First-principles data

Task: estimate the evGW0@PBEsol result for O₆Sr₂TiZr [P4/mmm, tetragonal] (at the lattice parameters of Ba₂ZrTiO₆).
Answer: calculated energy band gap 3.9 eV

Q: What does TM give for Au₂Ti [I4/mmm, tetragonal] (+3.6% shear, axes [100] and [001])?
A: The calculated energy band gap is 0.0 eV.

Q: What does TPSS give for Ni3AuIn2 [P6/mmm] (-0.8% biaxial strain in the (0001) plane)?
A: The calculated energy band gap is 0.0 eV.

Q: What does CAM-B3LYP give for C₃H₉ClGe [P2₁/m, monoclinic] (at the lattice parameters of C₃H₉ClSi)?
A: The calculated energy band gap is 9.8 eV.

Q: What does HSE06 hybrid DFT give for BaCu4Se3 [Cmcm]?
A: The calculated energy band gap is 0.7 eV.

Q: What does LAK give for C₂LaRu [Cmcm, orthorhombic]?
A: The calculated energy band gap is 0.0 eV.

Task: estimate the HSE06 hybrid DFT result for GaNNb₃ [Cmcm, orthorhombic] (+0.8% (001) biaxial strain).
Answer: calculated energy band gap 0.0 eV

Task: estimate the SCAN result for Ge₆Pt₇Zr₄ [Im-3m, cubic] (at 10 GPa).
Answer: calculated energy band gap 0.0 eV

Task: estimate the DD-r2SCANH result for scheelite-type calcium molybdate [I4₁/a, tetragonal].
Answer: calculated energy band gap 5.8 eV
In the lab, CaMoO4 (I41/a) shows a band gap of 4.76 eV (single crystal, optical absorption edge).

Task: estimate the HSE06 hybrid DFT result for Re5Fe3 [Cmmm] (on the lattice of Mn5Fe3).
Answer: calculated energy band gap 0.0 eV

Q: What does rev-vdW-DF2 give for Hf₃S₂Te₄ [P3m1, trigonal]?
A: The calculated energy band gap is 0.0 eV.

Q: What does HSE06 hybrid DFT give for MgPb₃S₄ [P4/mmm, tetragonal] (+3% equibiaxial strain in (001), other strain components zero)?
A: The calculated energy band gap is 1.0 eV.

Task: estimate the GW (G0W0 from HSE06) result for Li₂HfF₆ (lithium hexafluorohafnate) [P-31m, trigonal] (at 9 GPa).
Answer: calculated energy band gap 12.7 eV

Task: estimate the r2SCAN meta-GGA result for NiO₂Rb₃ [P4₂/mnm, tetragonal] (uniaxial strain ∥ [110]: +2.25%, transverse dimensions constant).
Answer: calculated energy band gap 0.0 eV

Task: estimate the HSE06 hybrid DFT result for PbCd3Se2S2 [P1] (Cm order with 64% unlike pairs).
Answer: calculated energy band gap 2.2 eV

Task: estimate the HSE12 result for Ga₃Nb₄ [P6/mmm, hexagonal].
Answer: calculated energy band gap 0.0 eV

Task: estimate the B1WC result for BeCd₅Se₆ [P3m1, trigonal].
Answer: calculated energy band gap 1.6 eV

Q: What does AM05 give for NiPdSrZn₅ [Imm2, orthorhombic]?
A: The calculated energy band gap is 0.0 eV.

Q: What does r2SCAN meta-GGA give for BrClCrFIn [Pmm2, orthorhombic] (FM state)?
A: The calculated energy band gap is 0.0 eV.

Task: estimate the PBEsol+DMFT result for HfMn2AsP [P4/nmm].
Answer: calculated energy band gap 0.0 eV

Task: estimate the DFT (PBEsol) result for AuBiCs₂ [Cmcm, orthorhombic] (-1.5% (001) biaxial strain).
Answer: calculated energy band gap 0.9 eV

Q: What does HSE12s give for LaMgAl4 [F-43m]?
A: The calculated energy band gap is 0.0 eV.

Task: estimate the DFT-LDA result for SnTe₂ (tin ditelluride) [P6₃mc, hexagonal].
Answer: calculated energy band gap 0.0 eV

Q: What does HISS give for Ge₂Ni₂PdTi [P4mm, tetragonal]?
A: The calculated energy band gap is 0.0 eV.

Task: estimate the r2SCAN50 result for GeS₂ (germanium(IV) sulfide) [P4₂/nmc, tetragonal].
Answer: calculated energy band gap 5.0 eV
Experimentally, GeS2 (phase not stated) has a band gap of 3.4 eV.

Q: What does HSE06 hybrid DFT give for SrLaPSe [R3m]?
A: The calculated energy band gap is 1.6 eV.

Task: estimate the HSE06 hybrid DFT result for S₂Sc₃Si [Immm, orthorhombic] (+0.5% (001) biaxial strain).
Answer: calculated energy band gap 0.0 eV

Task: estimate the DFT (PBEsol) result for wolframite-type manganese molybdate [P2/c, monoclinic] (at the lattice parameters of MgMoO₄).
Answer: calculated energy band gap 0.0 eV

Task: estimate the HSE12s result for As₅B₆Sb [Cm, monoclinic] (+2% equibiaxial strain in (001), other strain components zero).
Answer: calculated energy band gap 1.4 eV

Q: What does HSE06 hybrid DFT give for Br₆CdSn [P3, trigonal]?
A: The calculated energy band gap is 1.5 eV.

Task: estimate the rev-vdW-DF2 result for Hf₂S₅SnTe [P3m1, trigonal].
Answer: calculated energy band gap 0.0 eV

Q: What does r2SCAN meta-GGA give for orthorhombic iridium monosilicide (uniaxially strained by +3% along [010])?
A: The calculated energy band gap is 0.0 eV.